First-principles data

1. Ni: PET-OMat-S (machine-learned potential) Voigt–Reuss–Hill shear modulus 93.11 GPa, isotropic Young's modulus in the Voigt–Reuss–Hill (VRH) scheme 242.8 GPa, elastic stiffness constant C11 283.6 GPa, elastic stiffness constant C12 168.2 GPa, elastic stiffness constant C44 128.3 GPa, Poisson's ratio ν_H in the Hill approximation 0.304 [observed: shear modulus = 79 GPa (soft-annealed), Young's modulus = 214 GPa (cold drawn), C11 = 261.2 GPa (0 K), C12 = 151 GPa, C44 = 124.2 GPa (fcc), Poisson's ratio = 0.31 (fcc, 298 K)]
2. WMo2S3Se3 in Cm, monoclinic: SevenNet-l3i5+D3(BJ) (machine-learned potential) Voigt–Reuss–Hill shear modulus 30.09 GPa, isotropic Young's modulus in the Voigt–Reuss–Hill (VRH) scheme 77.73 GPa, Poisson's ratio ν_H in the Hill approximation 0.291
3. aluminum nitride (AlN) in F-43m, cubic: DFT-r2SCAN Voigt–Reuss–Hill shear modulus 133.3 GPa, isotropic Young's modulus in the Voigt–Reuss–Hill (VRH) scheme 330.6 GPa, elastic stiffness constant C11 310.3 GPa, elastic stiffness constant C12 163.4 GPa, elastic stiffness constant C44 198.5 GPa, Poisson's ratio ν_H in the Hill approximation 0.240 [observed: AlN (P63mc): shear modulus = 127 GPa (ceramic, hot pressed, 1% porosity), Young's modulus = 330 GPa (substrate ceramic), Poisson's ratio = 0.25 (ceramic, hot-pressed)]
4. potassium zinc cadmium oxide (K4ZnCd3O6) in P1, triclinic: MACE-MPA-0 (machine-learned potential) Voigt–Reuss–Hill shear modulus 19.32 GPa, isotropic Young's modulus in the Voigt–Reuss–Hill (VRH) scheme 51.26 GPa, maximum phonon frequency at Γ (simulation cell) 511.4 cm^-1, ΔE_mix vs. P21/c K2Cd2O3 and P21/c K2Zn2O3 0.833 meV/atom, Poisson's ratio ν_H in the Hill approximation 0.326, longitudinal sound velocity v_l (polycrystalline) 4.212 km/s
5. In2Ga2As3Sb in Cm, monoclinic: PET-OMAD-S (machine-learned potential) Voigt–Reuss–Hill shear modulus 26.07 GPa, isotropic Young's modulus in the Voigt–Reuss–Hill (VRH) scheme 67.19 GPa, Poisson's ratio ν_H in the Hill approximation 0.289, empirically predicted hardness H_V 3.936 GPa, longitudinal sound velocity v_l (polycrystalline) 3.977 km/s, transverse sound velocity v_t of the polycrystalline aggregate 2.167 km/s
6. lanthanum yttrium niobium oxide (LaYNb2O8) in C2, monoclinic: SevenNet-l3i5 (machine-learned potential) Voigt–Reuss–Hill shear modulus 40.12 GPa, isotropic Young's modulus in the Voigt–Reuss–Hill (VRH) scheme 107.4 GPa, Poisson's ratio ν_H in the Hill approximation 0.338
7. Hf2ZrCN2 in I4mm: PET-OMat-S (machine-learned potential) Voigt–Reuss–Hill shear modulus 154.8 GPa, isotropic Young's modulus in the Voigt–Reuss–Hill (VRH) scheme 382.6 GPa, elastic stiffness constant C11 441.5 GPa, elastic stiffness constant C12 174.0 GPa, elastic stiffness constant C13 112.8 GPa, elastic stiffness constant C33 488.8 GPa
8. WMoS2Se2 in Pm, monoclinic: MACE-MPA-0+D3(BJ) (machine-learned potential) Voigt–Reuss–Hill shear modulus 44.81 GPa, isotropic Young's modulus in the Voigt–Reuss–Hill (VRH) scheme 110.6 GPa, Poisson's ratio ν_H in the Hill approximation 0.234
9. magnesium tin oxide (MgSn3O4) in Pmm2, orthorhombic: MACE-MPA-0+D3(BJ) (machine-learned potential) Voigt–Reuss–Hill shear modulus 14.89 GPa, isotropic Young's modulus in the Voigt–Reuss–Hill (VRH) scheme 40.36 GPa, Poisson's ratio ν_H in the Hill approximation 0.356
10. scandium bismuth aluminum oxide (ScBi2AlO6) in R3, rhombohedral: DFT (LDA) Voigt–Reuss–Hill shear modulus 68.50 GPa, isotropic Young's modulus in the Voigt–Reuss–Hill (VRH) scheme 176.4 GPa, elastic stiffness constant C11 272.6 GPa, elastic stiffness constant C12 140.9 GPa, elastic stiffness constant C13 71.24 GPa, elastic stiffness constant C33 184.2 GPa
11. SnGeO4 in Pmmm, orthorhombic: DFT-PBEsol Voigt–Reuss–Hill shear modulus 98.17 GPa, isotropic Young's modulus in the Voigt–Reuss–Hill (VRH) scheme 253.8 GPa, Poisson's ratio ν_H in the Hill approximation 0.292, longitudinal sound velocity v_l (polycrystalline) 7.183 km/s, transverse sound velocity v_t of the polycrystalline aggregate 3.890 km/s, Debye temperature (elastic) 583.0 K
12. Ti7CrCN3 in C2: MACE-MPA-0 (machine-learned potential) Voigt–Reuss–Hill shear modulus 92.51 GPa, isotropic Young's modulus in the Voigt–Reuss–Hill (VRH) scheme 233.1 GPa, maximum phonon frequency at Γ (simulation cell) 575.3 cm^-1, ΔE_mix vs. C222 Ti8CN3 and C222 Cr8CN3 24.24 meV/atom, Poisson's ratio ν_H in the Hill approximation 0.260, longitudinal sound velocity v_l (polycrystalline) 7.663 km/s